First-principles data

We ran r2SCAN+rVV10 on MgCsBr₃ (space group Pm-3m) and found that its calculated least direct gap is 3.84 eV.
When GaScP₂ (space group R3m) is calculated with HSE06, the calculated least direct gap is 1.65 eV.
When MgF₂ (space group I4/m) is calculated with HSE06, the calculated least direct gap is 9.65 eV. In experiments on MgF2 (P42/mnm), the band gap is 12.4 eV (reflectance).
When MgNa₂SiS₄ (space group I-42m) is calculated with r2SCAN, the calculated least direct gap is 3.96 eV.